- CrH2O2 [I4_122, no. 98]: HSE06 computed energy gap 3.31 eV
- GeLuSe3 [R-3, no. 148]: HSE06 computed minimum direct band gap 2.17 eV
- Ba3O6W [C2/m, no. 12]: PBE0 computed minimum direct band gap 5.23 eV, ρ_calc 6.81 g/cm³
- Cu2Nb3S6 [Cm, no. 8]: r2SCAN cell volume per atom 17.6 Å3/atom
- Rh3W [P6_3/mmc, no. 194]: PBE ρ_calc 14.26 g/cm³, E_compound − E_competing phases -199 meV atom⁻¹, E_coh 6.68 eV per atom, electronic density of states at the Fermi level N(EF) 0.83 per eV per atom
- AsRb3Te4Tl [P3, no. 143]: r²SCAN+rVV10 (remark: the crystal is unstable) energy released on O2 uptake 6.53 eV per molecule
- MnNiSe2 [C2, no. 5]: r2SCAN formation enthalpy -0.57 eV per atom
- AuK5P2 [P6_3/mmc, no. 194]: r²SCAN+rVV10 formation enthalpy -0.49 eV per atom
- BiPbPd3S2 [R-3m, no. 166]: r2SCAN ρ_calc 9.18 g/cm³, electronic density of states at the Fermi level N(EF) 0.256 per eV per atom
- Co3Fe5 [Im-3m, no. 229]: r2SCAN maximum local magnetic moment 2.96 μ_B, magnetization 2.43 T, abs(P(EF)) 9 %, energy of the lowest non-ferromagnetic order relative to the ferromagnetic state 219 meV per magnetic atom
- C2RhTa3 [P6_3/mmc, no. 194]: r2SCAN magnetization M 0.00 μB per atom
- rhodochrosite (CMnO3) [R-3c, no. 167]: spin-polarised G₀W₀@r²SCAN (with PBE+U's spin-orbit coupling added) splitting between majority- and minority-spin CBMs in r²SCAN-based G0W0 with spin-orbit interaction 0.00 eV, Eg (r²SCAN+G₀W₀+SOC) 6.34 eV, energy of the lowest unoccupied d level above the conduction band minimum (G0W0 on r2SCAN, with SOC) 0.00 eV
- PdS2Ta4 [I4/mmm, no. 139]: r²SCAN+rVV10 magnetization M 0.00 μB per atom
- SiU [Imma, no. 74], no spin: r2SCAN ρ_calc 12.28 g/cm³, E_coh 5.44 eV per atom, electronic density of states at the Fermi level N(EF) 1.273 per eV per atom; vs lab value: SiU (phase not stated): density 10.4 g/cm³ (X-ray)
- double perovskite AgAuCl6Cs2 [I4/mmm, no. 139]: r2SCAN magnetization M 0.00 μB per atom
- C6NaSn [P-1, no. 2], element: Sn: r²SCAN+rVV10 span of ¹¹⁹Sn chemical isomer shifts among the tin sites 0.00 mm/s, ΔEQ(¹¹⁹Sn) 1.26 mm/s
- CsMg4Sb3 [P4/mmm]: PBE magnetization M 0.00 μB per atom
- LiS8Sc5 [P-1, no. 2]: r2SCAN computed energy gap 1.59 eV
- O4SbSc2Y [P4/mmm, no. 123]: PBE formation enthalpy -2.81 eV per atom
- CsSc(SH)4 [I-4]: HSE06 computed energy gap 4.56 eV
- rhombohedral Br3CsGe [R3m, no. 160]: vdW-DF-cx formation enthalpy -1.16 eV per atom
- Al2InRb [C2, no. 5]: r2SCAN cell volume per atom 29.1 Å3/atom
- MnTe2 [Fd-3m, no. 227]: PBE maximum local magnetic moment 3.16 μ_B, magnetization 0.43 T, abs(P(EF)) 43 %, energy of the lowest non-ferromagnetic order relative to the ferromagnetic state 24 meV per magnetic atom; vs lab value: MnTe2 (pyrite, Pa-3): ordered moment 5 μB (for Mn)
- CuS [F-43m, no. 216]: r2SCAN ρ_calc 4.61 g/cm³, E_coh 3.70 eV per atom, electronic density of states at the Fermi level N(EF) 0.824 per eV per atom; vs lab value: CuS (P63/mmc): density 4.6 g/cm³ (288 to 298 K), cohesive energy 668 kJ/mol (heats of formation)
- Br2HY [P6_3/mmc, no. 194]: diffusion Monte Carlo on cohesion (with LDA's fixed nodes, against r²SCAN+rVV10) DMC correction to the cohesive energy -0.01 eV per atom
- AgF3 [C2/c, no. 15]: r2SCAN formation enthalpy -1.16 eV per atom
- SrAuAl2Ge [I4mm]: r2SCAN magnetization M 0.00 μB per atom
- Cl6MoV [P-62m, no. 189]: r²SCAN+U+rVV10 magnetization M 0.00 μB per atom
- Tl2TeCl6 [Fm-3m]: r2SCAN cell volume per atom 29.1 Å3/atom; vs lab value: volume 28.68 Å³/atom (diffraction)
- Cl6TcV [P-31c, no. 163]: r²SCAN+U+rVV10 maximum local magnetic moment 2.30 μ_B, magnetization 0.00 T, energy of the lowest non-ferromagnetic order relative to the ferromagnetic state -78 meV per magnetic atom
- Cl7MoNb [C2/m, no. 12]: r²SCAN+U+rVV10 formation enthalpy -1.39 eV per atom
- La2Mn3RuSi4 [C2/m]: r2SCAN maximum local magnetic moment 3.47 μ_B, magnetization 0.00 T, abs(P(EF)) 0.0 %, energy of the lowest non-ferromagnetic order relative to the ferromagnetic state -174 meV per magnetic atom